First-principles data

Calculations on tetragonal ordered Ba0.5Sr0.5O in P4/mmm with PET-OMAD-S (machine-learned potential) yield a mean atomic volume of 19.0 Å^3/atom.
Calculations on rhombohedral ordered Ge0.2Si0.8 in R3m (+2% (10-10) biaxial strain) with PBEsol yield a mean atomic volume of 21.1 Å^3/atom.
Calculations on trigonal BaTiCO in P3m1 with SevenNet-0 (machine-learned potential) (remark: doubtful: it relaxed to a cell whose proportions differ from the given one's by over 8%) yield a mean atomic volume of 18.5 Å^3/atom.
Calculations on tetragonal MnFe3 in P4/mmm (+3% (100) biaxial strain) with MEAM (force field) yield a mean atomic volume of 12.2 Å^3/atom.
Calculations on Ga3Al3PAs5 in P3m1 with GFN1-xTB (tight binding) yield a mean atomic volume of 22.6 Å^3/atom.
With PBEsol, we obtain for TiNbAlC in P-3m1 (+0.75% biaxial strain in the (0001) plane) a mean atomic volume of 14.1 Å^3/atom.
Measurements on LiZnPS4 (I-4) find a volume of 20.96 Å³/atom (diffraction). Calculations on tetragonal LiZnPS4 in I-4 with r2SCAN yield a mean atomic volume of 21.4 Å^3/atom.
Calculations on HfZrCN in R3m with PET-OMAD-S (machine-learned potential) yield a mean atomic volume of 12.0 Å^3/atom.